Calculated properties

Ge2P2Te5 (space group P-3m1, no. 164) | PBEsol (remark: doubtful: the gap is so narrow that the bands may be inverted) | electron effective mass m* 0.05 m_e
Ge8SSe3Te4 (space group R-3m, no. 166) | PET-MAD-S 1.6 (machine-learned potential) | bulk modulus K 55 GPa
ScAl2N3 (space group Imm2, no. 44) | PBEsol | shear sound speed (polycrystalline) 4.659 km/s | θD from elastic constants 685.4 K
CaPb2Te3 (space group Immm) | PET-OMAD-S (machine-learned potential) | average volume per atom 32.9 A^3/atom
ScAlTa2O8 (space group P2/m, no. 10) | r²SCAN | formation energy per atom -3.32 eV atom⁻¹
In2ZrF6 (space group P-3m1), -3.6% biaxial strain in the (0001) plane, other dimensions held | r2SCAN+rVV10 | strain energy per atom 7.797 meV/atom | mean in-plane normal stress in the tension-positive convention -2.203 GPa
Sn2PtS3Se3 (space group Cm, no. 8), biaxial ε∥ = -1%, (001) plane | LDA (remark: doubtful: it relaxed to a cell whose proportions differ from the given one's by over 8%) | strain energy per atom 1.719 meV/atom | mean in-plane normal stress in the tension-positive convention -1.309 GPa
La2Bi2O4SeS (space group Pm, no. 6) | r2SCAN+D4 | electron effective mass m* 0.93 m_e
AlRhF6 (space group R-3, no. 148) | r²SCAN (remark: without LO-TO splitting) | ω_max(Γ) 658 1/cm
BeZnS2 (space group Cm, no. 8) | HSE06 | calculated Eg 4.10 eV
YCuGa2Al4 (space group P4/mmm, no. 123) | SCAN+rVV10 | average DOS within approximately ±0.2 eV of the Fermi level 0.253 states/eV per atom
KBa2TlI6 (space group R3, no. 146) | PBEsol (remark: doubtful) | electron effective mass m* 1.23 m_e
chalcopyrite GaAlN2, biaxial ε∥ = -1.5%, (001) plane | r²SCAN | wavenumber of the lowest-lying optical phonon at the Brillouin zone centre (negative if imaginary) 218.7 1/cm | Tr(κL)/3 at 300 K 107.4 W m-1 K-1 | lattice thermal conductivity κ⊥ (normal to c) at 300 K 104.5 W m-1 K-1 | κL,c(300 K) 113.1 W m-1 K-1 | lattice thermal conductivity (κxx + κyy + κzz)/3 at 300 K with one isotope per element 113.6 W m-1 K-1
PbCd3Se3Te (space group Pmm2), +1.5% biaxial strain in the (010) plane | PBEsol | average volume per atom 32.5 A^3/atom
Mg2ScPd3 (space group P4/mmm, no. 123), under uniaxial strain of -1.5% in the [110] direction | rev-vdW-DF2 (remark: doubtful) | strain energy per atom 1.703 meV/atom
wakefieldite (YVO4) | r²SCAN | bulk modulus K 141 GPa [measured: bulk modulus = 138 GPa]
Ag2HfCl6 (space group P-31m, no. 162) | r2SCAN+rVV10 | calculated Eg 2.91 eV
Ta2CSe2 (space group C2/m, no. 12) | HSE06+D3(BJ) | calculated Eg 0.00 eV
ZnSeSC2O6F6 (space group R3) | LDA | hole eff. mass (directional harmonic avg.) 2.666 m_e
hexagonal perovskite BaNiO3, biaxial ε∥ = -1.5%, (10-10) plane | r²SCAN | average volume per atom 12.9 A^3/atom [measured: unstrained BaNiO3 (P63/mmc): volume = 13.20 Å³/atom (diffraction)]
Ca2Ag3 (space group Immm, no. 71), at the lattice parameters of Ca2Pd3 | r²SCAN | room-temperature resistivity 16.4 μΩ cm
Zn5Se2Te3 (space group I-4m2) | HSE06 | calculated Eg 1.99 eV
TiRhAs (space group F-43m, no. 216) | MACE-MPA-0 (machine-learned potential) | GH 42.93 GPa | E_Hill 117.7 GPa | stiffness matrix element C11 203.7 GPa | stiffness matrix element C12 126.3 GPa | stiffness matrix element C44 46.01 GPa | Poisson's ratio (Hill) 0.371
Ba3MoO6 (space group C2/m, no. 12), biaxial ε∥ = -0.75%, (001) plane | HISS+SOC | calculated minimum direct energy gap 4.484 eV | strain energy per atom 0.686 meV/atom | mean in-plane normal stress in the tension-positive convention -0.889 GPa